{"formula": "Hf1 N6 Ti5", "sg": "P-6m2, no. 187", "xc": "PBE", "ΔHf [eV/atom]": -1.57}
{"formula": "ordered Mg₀.₂Hg₀.₈S", "sg": "I-4m2, no. 119", "xc": "PBE", "average volume per atom [Å^3/atom]": 26.4}
{"formula": "MoSn2", "sg": "I4/mmm", "xc": "PBEsol", "computed band gap [eV]": 0.00}
{"formula": "S1 Se1 Sn1", "case": "two-dimensional (2D) nanosheet, uniaxial ΔL/L0 = +1.5% along the in-plane direction orthogonal to a shortest lattice vector", "xc": "HSE06@PBE", "computed minimum direct energy gap [eV]": 1.618}
{"formula": "C3 Ge1 Ru4", "sg": "R3m, no. 160", "xc": "SevenNet-l3i5 (machine-learned potential)", "incompressibility [GPa]": 144}
{"formula": "ordered Ga₀.₅Al₀.₅Sb", "sg": "P-4m2, no. 115", "xc": "LDA", "average volume per atom [Å^3/atom]": 28.1}
{"formula": "bismuth monotelluride", "sg": "Fm-3m, no. 225", "xc": "SevenNet-l3i5 (machine-learned potential)", "average volume per atom [Å^3/atom]": 34.5, "experiment": "volume = 33.85 Å³/atom (diffraction)"}
{"formula": "Cs1 Ga1 Te2", "sg": "C2/c, no. 15", "case": "-1% equibiaxial strain in (010)", "xc": "PBEsol", "average volume per atom [Å^3/atom]": 38.1, "experiment": "unstrained Cs1 Ga1 Te2 (C2/c): volume = 38.40 Å³/atom (diffraction)"}
{"formula": "LiGaVS4", "sg": "Imma", "xc": "PBE", "D(E) averaged from about 0.4 eV below to about 0.4 eV above EF [states/eV per atom]": 0.443, "DOS spin polarization near EF [%]": 77.36, "max. atomic spin moment ms [μ_B]": 1.065}
{"formula": "C1 Ge2 Hf1 Si2", "sg": "P3m1, no. 156", "xc": "PET-MAD-S 1.6 (machine-learned potential)", "G_VRH [GPa]": 37.39, "isotropic Young's modulus in the Voigt–Reuss–Hill (VRH) scheme [GPa]": 100.1, "second-order elastic constant C11 [GPa]": 176.6, "second-order elastic constant C12 [GPa]": 69.08, "second-order elastic constant C13 [GPa]": 66.23, "second-order elastic constant C33 [GPa]": 174.6}
{"formula": "As3 Ga3 In4 Sb4", "sg": "Cm, no. 8", "xc": "PET-OMat-S (machine-learned potential)", "Debye temperature (elastic) [K]": 227.3}
{"formula": "Cd1 O7 Pb1 Si2", "sg": "C2, no. 5", "xc": "HSE06@PBE", "computed band gap [eV]": 2.84}
{"formula": "Lu2GaAlO6", "sg": "P-6m2", "xc": "LDA", "hole conductivity effective mass (directional harmonic mean) [m_0]": 1.169}
{"formula": "nickel disilicide", "sg": "Fm-3m, no. 225", "xc": "GFN1-xTB (tight binding)", "average volume per atom [Å^3/atom]": 15.0, "experiment": "volume = 13.17 Å³/atom (diffraction)"}
{"formula": "Al1 In1 N3 Sc1", "sg": "C2/m, no. 12", "xc": "PET-OMat-S+D3(BJ) (machine-learned potential)", "remark": "without LO-TO splitting", "highest optical phonon frequency at Γ [cm-1]": 659}
{"formula": "NbVO5", "sg": "Cm", "case": "-2.4% biaxial strain in the (001) plane", "xc": "PBEsol", "electron effective mass [m_0]": 1.48}
{"formula": "YScTa2O8", "sg": "I-4", "xc": "MACE-MPA-0 (machine-learned potential)", "second-order elastic constant C11 [GPa]": 218.8, "second-order elastic constant C12 [GPa]": 162.5, "second-order elastic constant C13 [GPa]": 69.98, "second-order elastic constant C33 [GPa]": 200.3, "second-order elastic constant C44 [GPa]": -1.67}
{"formula": "C1 Si3", "sg": "P3m1, no. 156", "case": "+0.5% [0001] uniaxial strain", "xc": "Tersoff (force field)", "remark": "without LO-TO splitting", "highest optical phonon frequency at Γ [cm-1]": 851}
{"formula": "211 MAX phase Zr₂AlC", "case": "+0.5% [0001] uniaxial strain", "xc": "r²SCAN", "length of lattice vector a [Å]": 3.316, "c [Å]": 14.65, "density [g/cm^3]": 5.271, "average nearest-neighbor distance ⟨dNN⟩ [Å]": 2.489, "distance from zirconium to the closest atom in its first coordination shell [Å]": 2.297, "longest Zr bond length in the first coordination shell [Å]": 2.297, "experiment": "unstrained Zr2AlC (P63/mmc): a = 3.324, c = 14.571 Å (polycrystal, XRD), density = 5.3 g/cm³ (theoretical density from lattice parameters)"}
{"formula": "Mg1 S2 Sn1", "case": "two-dimensional (2D) nanosheet", "xc": "PBE", "remark": "doubtful", "E_vac − E_CBM [eV]": 4.64}
{"formula": "Nb1 O4 Ti1", "sg": "I-4m2, no. 119", "xc": "BLYP", "D(E) averaged from about 0.2 eV below to about 0.2 eV above EF [states/eV per atom]": 0.601, "DOS spin polarization near EF [%]": 70.55, "max. atomic spin moment ms [μ_B]": 0.462}
{"formula": "Ge1 Ni3 Ru1 Si3", "sg": "Pm, no. 6", "xc": "PBE", "remark": "doubtful: it includes the strain energy of another functional's geometry", "ΔHf [eV/atom]": -0.45}
{"formula": "Ba1 Fe2 Hf1 O6", "sg": "R32, no. 155", "xc": "WC", "net magnetization [μB per atom]": 0.61}
{"formula": "Br12 Cs4 Ge1 Pb3", "sg": "Im-3m, no. 229", "xc": "LAK", "computed band gap [eV]": 2.02}
{"formula": "Al1 As1 Bi1 In1", "sg": "P3m1, no. 156", "xc": "LDA", "lowest zone-center optical phonon frequency (negative if imaginary) [cm-1]": 28.15}
{"formula": "N1 Ru1 V1", "sg": "I-4m2, no. 119", "xc": "AM05", "D(E) averaged from about 0.2 eV below to about 0.2 eV above EF [states/eV per atom]": 0.822}
{"formula": "ordered In₀.₄Ga₀.₂Al₀.₄P", "sg": "Cm, no. 8", "case": "-3% equibiaxial strain in (001)", "xc": "GFN1-xTB (tight binding)", "energy difference ΔE with respect to the unstrained lattice [meV atom⁻¹]": 15.24, "mean biaxial stress (tension positive) [GPa]": -3.585}
{"formula": "AlB3N4", "sg": "P3m1", "case": "-2% biaxial strain in the (11-20) plane", "xc": "PBE", "remark": "doubtful", "hole conductivity effective mass (directional harmonic mean) [m_0]": 1.014}
{"formula": "Al1 As1 B2 N2", "sg": "Cm, no. 8", "xc": "revPBE+D3(BJ)", "ΔHf [eV/atom]": -0.49}
{"formula": "Pd2Si", "sg": "P63/mmc", "case": "at 20 GPa", "xc": "rSCAN", "D(E) averaged from about 0.2 eV below to about 0.2 eV above EF [states/eV per atom]": 0.375}
{"formula": "Ag1 Pt2 Zn1", "sg": "Pmmm, no. 47", "case": "(100) biaxial strain, ε∥ = +2%, ε⊥ = 0", "xc": "PET-MAD-S 1.6 (machine-learned potential)", "remark": "without LO-TO splitting", "highest optical phonon frequency at Γ [cm-1]": 171}
{"formula": "PdNi5", "sg": "P-6m2", "xc": "PBE", "ΔHf [eV/atom]": 0.08}